DFT results

HfGeSi2O8 [Cmm2] / PBEsol / bulk modulus: 253 GPa
SrI2 [Pnma], -0.75% uniaxial strain along [100] / PBE / lattice constant a: 12.48 Å / lattice constant b: 5.055 Å / lattice constant c: 8.525 Å / density: 4.217 g/cm³ / mean distance to the nearest neighbour: 3.361 Å / shortest distance from Sr to its first shell of neighbours: 3.335 Å; vs lab value: SrI2 (Pnma): a = 12.328, b = 4.92, c = 8.384 Å (diffraction, on the paper's own axes); unstrained SrI2 (Pbca): density = 4.55 g/cm³